Calculated properties

corundum-type vanadium(III) oxide (No. 167), (11-20) face, 7.2 Å thick film / HSE06 (remark: doubtful) / computed energy band gap: 0.99 eV; vs observed: bulk V2O3 (phase not stated): band gap = 0.6 eV (approximate, insulating phase below about 150 K)
cubic BNbO4 (No. 216), (1 1 0) face, 8.1 Å thick film / HISS+SOC / computed energy band gap: 2.34 eV
tetragonal NbV4Mn5 (No. 123), (1 0 1) face, 5.6 Å thick film / r2SCAN / computed energy band gap: 0.00 eV
orthorhombic YWN3 (No. 40), (1 0 0) face, 5.6 Å thick film / HSE06 / computed energy band gap: 2.66 eV
RuSn3Pb5 (Amm2) / HISS / computed energy band gap: 0.00 eV
tetragonal RuRh4Al5 (No. 123), (1 0 1) face, 11.7 Å thick film / vdW-DF-cx / computed energy band gap: 0.00 eV
Hg2SiS4 (I-42m), (101) surface, 10.1 Å film / HSE06 / computed energy band gap: 2.71 eV
Ge2Bi2Se5 (Cm) / HSEsol / computed energy band gap: 0.59 eV
CaO (P63/mmc), (11-20) surface, 9.9 Å film / HSE06 / computed energy band gap: 3.65 eV; vs observed: bulk CaO (NaCl type, Fm-3m): band gap = 7.0 eV (approximate value)
orthorhombic CaAg2Ga (No. 62) / LDA / computed energy band gap: 0.00 eV
cubic K2MnH6 (No. 225) / DD-r²SCANH / computed energy band gap: 5.88 eV
hexagonal dichromium nitride, (10-10) face, 8.2 Å thick film / HSE06 / computed energy band gap: 0.00 eV; vs observed: bulk Cr2N (P-31m): band gap = 0 eV (metallic, no gap)
tetragonal RhBi4 (No. 125) / LDA / computed energy band gap: 0.00 eV; vs observed: RhBi4 (hexagonal): band gap = 0 eV (a metal, no gap)
monoclinic LaY5Bi6 (No. 12), (0 1 0) face, 20.0 Å thick film / r²SCAN+SOC / computed energy band gap: 0.00 eV
monoclinic Cd4HgTe5 (No. 8) / vdW-DF3-opt2 / computed energy band gap: 0.20 eV; vs observed: Cd4HgTe5 (alloy, F-43m): band gap = 1.05 eV (300 K, optical transmission)
orthorhombic Ag2GeSSe2 (No. 36), (1 0 0) face, 6.1 Å thick film / r²SCAN+D3(BJ)-ATM / computed energy band gap: 1.54 eV
Ca2Ag, (10-10) slab, thickness ~7 Å, Sr replacing the outermost Ca atoms / HSEsol / computed energy band gap: 0.00 eV
pyrite-type platinum dioxide, (0 0 1) face, 7.4 Å thick film / vdW-DF3-opt2 / computed energy band gap: 0.00 eV; vs observed: PtO2 (P-3m1): band gap = 1.3 eV (film, optical)
tetragonal Sr8Ca (No. 139), (0 0 1) face, 5.9 Å thick film / BLYP / computed energy band gap: 0.00 eV
tetragonal TiPd3Zn4 (No. 123) / PBEsol+DMFT / computed energy band gap: 0.00 eV
tetragonal WMoCr (No. 129), (1 0 0) face, 6.1 Å thick film / r2SCAN / computed energy band gap: 0.00 eV
orthorhombic NiCuAl (No. 63) / r2SCAN / computed energy band gap: 0.00 eV
monoclinic Zr3Zn4In2 (No. 12), (0 1 0) face, 8.8 Å thick film / HSE06 / computed energy band gap: 0.00 eV
monoclinic ScPb2BiO6 (No. 14), (0 1 0) face, 8.8 Å thick film / r2SCAN / computed energy band gap: 1.30 eV